compound & symmetry & functional & remark & highest optical phonon frequency at Γ [1/cm] & measured \\
\hline
BaGe$_7$P$_{12}$ & R$\bar{3}$, no. 148 & r2SCAN & without LO-TO splitting & 441 & - \\
GaCrAsO$_6$ & P4$_2$nm, no. 102 & r²SCAN+U & has imaginary modes; without LO-TO splitting & 818 & - \\
La$_3$CoAlS$_7$ & P6$_3$, no. 173 & r2SCAN & without LO-TO splitting & 477 & - \\
In(SeO$_3$)F & P$\bar{1}$, no. 2 & r2SCAN & without LO-TO splitting & 875 & - \\
LiInMo2O8 & C2/c & r2SCAN & without LO-TO splitting & 988 & - \\
ZnAl$_2$Te$_4$ & P$\bar{4}$2m, no. 111 & r²SCAN+rVV10 & without LO-TO splitting & 358 & - \\
MgPdPt$_2$O$_6$ & Cmmm, no. 65 & r2SCAN & without LO-TO splitting & 730 & - \\
LiTi2O4 & P2/m & r²SCAN+U & has imaginary modes; without LO-TO splitting & 636 & LiTi2O4 (Fd-3m): highest zone-centre phonon = 625 cm⁻¹ (at 294 K, by Raman scattering, on a single-crystalline film) \\